Calculated properties

## MnFe2Pt intermetallic [P3m1, trigonal]
WC results
density of states within about 0.2 eV of the Fermi energy: 1.258 states/eV per atom
average vF: 2.648 10⁵ m/s
spin polarization near EF: -16.69 %
maximum site-projected spin moment: 2.643 μ_B

## niobium arsenide (NbAs) [I41md, tetragonal], +2.4% [001] uniaxial strain
PBEsol results
mean transverse strain ε_trans: -0.662 %

## yttrium scandium aluminum nitride (YSc2AlN4) [I-4m2, tetragonal], +0.75% biaxial strain parallel to (001)
PET-OMat-S (machine-learned potential) results
mean atomic volume: 11.9 Å3/atom

## GaAlN2 [Cm], Cm order with 44% unlike pairs
PBEsol results
energy difference ΔE with respect to the Cm arrangement having 50% dissimilar-atom pairs: 0.315 meV per atom

## wurtzite BeTe [P63mc, hexagonal], +1.5% [11-20] uniaxial strain
PBEsol results
lattice parameter a: 3.955 Å
cell parameter along the c axis: 6.516 Å
mass per unit volume: 5.091 g/cm^3
mean NN distance: 2.428 Å
min. Te–1NN distance: 2.428 Å
distance from Te to its farthest first-shell neighbor: 2.441 Å
experiment: unstrained BeTe (F-43m): density 5.09 g/cm³

## Ba2HgAl2O6 [R-3m]
PBE+D3 results
calculated band gap: 1.02 eV

## stishovite (SiO2)
HSE06 results
calculated minimum vertical band gap: 7.111 eV
experiment: optical gap 8.75 eV (single crystal, 290 K, optical absorption threshold)

## NaCl-type CaSe
PBE results
ε(0): 12.5
experiment: static permittivity 7.8

## tungsten molybdenum rhenium sulfide (W2MoReS8) [P-6m2, hexagonal]
GFN1-xTB (tight binding) results
remark: doubtful: it relaxed to a cell whose proportions differ from the given one's by over 8%; without LO-TO splitting
ω_max(Γ): 439 1/cm

## barium oxide (BaO) [P4/nmm, tetragonal]
PBE+D3(BJ) results
remark: doubtful
reciprocal of the direction-averaged inverse hole effective mass: 1.608 m_e

## thulium cobalt boride (Tm2Co3B6) [Cmmm, orthorhombic]
PBE results
mean atomic volume: 10.2 Å3/atom

## CdZnO2 [P3m1], +0.75% biaxial strain in the (10-10) plane
PBEsol results
cell parameter along the c axis: 5.679 Å
mass per unit volume: 6.218 g/cm^3
mean NN distance: 2.020 Å
min. O–1NN distance: 1.943 Å
distance from O to its farthest first-shell neighbor: 2.202 Å
out-of-plane strain ε⊥ for the (10-10) orientation: -0.998 %